First-principles data

Sn5Se4Te (space group Immm) by r2SCAN meta-GGA -> ΔE_f -0.37 eV atom⁻¹
carbon disulfide (space group P42/mnm) by HSE06 hybrid DFT (remark: doubtful) -> m_e* 1.05 m₀
HfZr2Se6 (space group P-31c) by GLLB-SC -> harmonic mean of the directional hole effective masses 0.593 m₀
CuAl3As2S2 (space group P-4m2) by mBJ -> harmonic mean of the directional hole effective masses 0.890 m₀
SrCaNI (space group P63mc) by DFT (PBEsol) -> incompressibility 51 GPa
tantalum pentoxide (space group Pbam) by GLLB-SC -> m_e* 0.86 m₀
Cd3HgSeS3 (space group P1) by MACE-MPA-0 (machine-learned potential) -> ΔE_f -0.52 eV atom⁻¹
MnFeCoNi5 (space group Amm2) by r2SCAN meta-GGA -> cell length a 3.526 Å, lattice parameter b 7.121 Å, c 7.036 Å, mass per unit volume 8.707 g/cc, average nearest-neighbor distance ⟨d_NN⟩ 2.470 Å
V2TaNbO8 (space group Cmm2), spins ferromagnetic by DFT-LDA -> total magnetic moment per atom 0.33 μB per atom
NpSn3 (space group P4/mmm) by r2SCAN meta-GGA -> average volume per atom 25.6 A^3/atom [experimental value: NpSn3 (Pm-3m): volume = 24.77 Å³/atom (diffraction)]
barium manganese tungstate (space group I4/mmm) by DFT (PBEsol) (remark: not the ground state) -> mass per unit volume 7.517 g/cc, average nearest-neighbor distance ⟨d_NN⟩ 2.140 Å, cell length a 5.752 Å, c 8.139 Å, ⟨d⟩ from the Ba site to its 8 NNs 2.878 Å
La2NiAl4Ge2 (space group I4/mmm), +2.4% biaxial strain in the (100) plane by r2SCAN meta-GGA -> near-Fermi-level density of states (DOS, window half-width ≈ 0.2 eV) 0.508 states/eV per atom, strain energy E_s 11.90 meV per atom, average in-plane stress (tensile positive) 3.772 GPa
211 MAX phase Zr2AlC by HSE06 hybrid DFT -> second-order elastic constant C33 248.3 GPa, second-order elastic constant C44 101.4 GPa, ν (Hill average) 0.194, polycrystalline longitudinal elastic wave velocity v_l 7.159 km s⁻¹, transverse acoustic velocity v_T in polycrystalline form 4.411 km s⁻¹, θ_D from the mean sound velocity 561.0 K
Fe2CuAlC (space group P4/mmm) by PET-OMat-S (machine-learned potential) -> lowest q = 0 optical phonon frequency ν_opt (minus sign if imaginary) 97.15 1/cm
H4Pb2CuO4Cl2 (space group P4mm) by SCAN (remark: doubtful: it includes the strain energy of another functional's geometry) -> ΔE_f -1.18 eV atom⁻¹
Hf2SnSiO8 (space group P2/m) by TPSS (remark: doubtful: it includes the strain energy of another functional's geometry) -> ΔE_f -2.79 eV atom⁻¹